Rb2In2PbSn intermetallic [P4mm, #99]
functional: DFT-PBEsol
lowest zone-center optical phonon frequency (negative if imaginary): 31.14 cm⁻¹

GeSi2 [P-3m1, #164], +3% biaxial strain in the (0001) plane
functional: SCAN+rVV10
calculated smallest valence-to-conduction band gap at the same k-point: 0.867 eV

HgSbO2I [P21/m, #11]
functional: DFT-HSE06
remark: doubtful: it relaxed to a cell whose proportions differ from the given one's by over 8%
vt (polycrystal): 1.161 km s⁻¹
Debye temperature from elastic constants: 129.2 K

Al3P2Sb [I-4m2], +2% uniaxial strain along [001]
functional: GLLB-SC
calculated electronic band gap: 1.59 eV

Si3C [Imm2, #44], -3% biaxial strain in the (001) plane
functional: DFT-r2SCAN
maximum first-shell Si–neighbour separation r_max: 2.286 Å
ε⊥ (normal to the (001) plane): 1.683 %

Ti3Mo2Pt intermetallic [P4/mmm, #123], at 4 GPa
functional: PET-OMat-S (machine-learned potential)
lowest zone-center optical phonon frequency (negative if imaginary): 63.43 cm⁻¹

Al3Au2Zn intermetallic [P4/mmm, #123]
functional: BLYP
V/N: 18.3 Å3/atom

Cs5AuO2Se [P4/mmm]
functional: DFT (LDA)
V/N: 34.1 Å3/atom

Gd3Rb2TlS6 [C2/m]
functional: DFT-PBEsol
Poisson's ratio (Voigt–Reuss–Hill average): 0.251
aggregate compressional wave velocity VP: 3.906 km s⁻¹
vt (polycrystal): 2.251 km s⁻¹
Debye temperature from elastic constants: 249.6 K

B2 NiAl [Pm-3m], -2% uniaxial strain along [110]
functional: PET-MAD-S 1.6 (machine-learned potential)
lowest zone-center optical phonon frequency (negative if imaginary): 298.4 cm⁻¹

ScInAl2N4 [P-4m2], at 5 GPa
functional: DD-r2SCANH
calculated electronic band gap: 3.68 eV

B2 CoFe [Pm-3m, #221], -2.4% biaxial strain in the (110) plane
functional: r2SCAN+rVV10
magnetic moment per atom: 2.38 Bohr magnetons per atom
experiment: unstrained CoFe (ordered CsCl type, Pm-3m): saturation moment per atom = 2.5 μB (298 K, atomically ordered, approximate value)

MgSc3Ag2 intermetallic [P4/mmm, #123], on the lattice of MgSc3Pd2
functional: DFT-HSE06
calculated electronic band gap: 0.00 eV

tantalum pentoxide (Ta2O5) [Pmmn, #59]
functional: r2SCAN+D3(BJ)
calculated electronic band gap: 2.86 eV
experiment: Ta2O5 (Amm2): band gap = 4.0 eV (powder, diffuse reflectance)

lanthanum carbide (La3C) [R-3m, #166]
functional: DFT-r2SCAN
V/N: 30.7 Å3/atom

Cs2SnCl3I [I4mm, #107]
functional: DFT-r2SCAN
heat of formation: -1.72 eV/atom

BiIn2SbTe6 [Cm], +6.75% shear strain between [100] and [010]
functional: r2SCAN+D3(BJ)+SOC
remark: doubtful: the k-mesh, or the interpolation on it, may be too coarse
DOS within ~0.2 eV of EF: 0.084 states/eV per atom

tantalum palladium ruthenium silicide (Ta2Pd3Ru3Si4) [I4/mmm, #139]
functional: DFT-r2SCAN
heat of formation: -0.36 eV/atom

titanium germanide (Ti7Ge) [Pm-3, #200], on the lattice of V7Ge
functional: DFT-PBEsol
remark: without LO-TO splitting
highest phonon wavenumber at q = 0 (without LO–TO splitting): 323 cm⁻¹

AgAlGeSe2S2 [C2]
functional: MACE-MPA-0 (machine-learned potential)
V/N: 24.4 Å3/atom

ZrVAl2 intermetallic [P4/mmm, #123]
functional: DFT-r2SCAN
density ρ: 4.908 g/cm^3
average nearest-neighbor distance ⟨dNN⟩: 2.766 Å
lattice parameter along the a axis: 2.849 Å
c-axis lattice parameter: 8.176 Å
mean bond length between the Zr site and its 12 nearest neighbours: 2.955 Å

TiTaMoAl intermetallic [Pmmm, #47]
functional: DFT-HSE06
V/N: 16.2 Å3/atom

praseodymium nickel silicide (PrNiSi2) [Amm2, #38]
functional: DFT-HSE06
DOS within ~0.2 eV of EF: 0.397 states/eV per atom
spin polarisation near the Fermi level: 3.69 %
max. atomic spin moment ms: 1.998 Bohr magnetons

BaZn2Al2 [P4/mmm]
functional: DFT (LDA)
DOS within ~0.2 eV of EF: 0.425 states/eV per atom

Pd2In3 intermetallic [P-3m1, #164]
functional: DFT-PBEsol
intrinsic resistivity at 300 K: 9.1 μΩ-cm

ordered Mg0.25Cd0.75S0.75Se0.25 [Cm, #8]
functional: DFT-r2SCAN
heat of formation: -1.01 eV/atom

ordered Cd0.8Hg0.2S0.8Te0.2 [Imm2, #44], +2% biaxial strain in the (001) plane
functional: DFT-PBEsol
energy relative to the unstrained structure: 2.897 meV per atom
average in-plane stress (tensile positive): 0.865 GPa

C [Fd-3m]
functional: DFT (LDA)
relative permittivity εr (electronic contribution, averaged over directions): 5.764
static refractive index n(0) averaged over directions: 2.401
Δn (ne − no): 0.000
experiment: electronic permittivity = 5.7, refractive index = 2.417 (diamond, visible light); C (graphite, P63/mmc): size of the birefringence = 0.5 (single crystal)

gamma-titanium aluminide
functional: DFT (LDA)
V/N: 15.3 Å3/atom

strontium lead tin oxide (SrPb2SnO) [P4/mmm, #123]
functional: DFT-HSE06
calculated electronic band gap: 0.00 eV

AlNbO4 [Cmmm]
functional: DFT-PBEsol
lowest zone-center optical phonon frequency (negative if imaginary): -46.79 cm⁻¹
relative permittivity εr (electronic contribution, averaged over directions): 5.166
static refractive index n(0) averaged over directions: 2.273

Be2Zn3S4Se [I-4m2, #119]
functional: MACE-MPA-0+D3(BJ) (machine-learned potential)
Voigt–Reuss–Hill shear modulus: 37.74 GPa
E_VRH: 98.21 GPa
stiffness matrix element C11: 146.2 GPa
stiffness matrix element C12: 30.10 GPa
stiffness matrix element C13: 68.80 GPa
stiffness matrix element C33: 113.3 GPa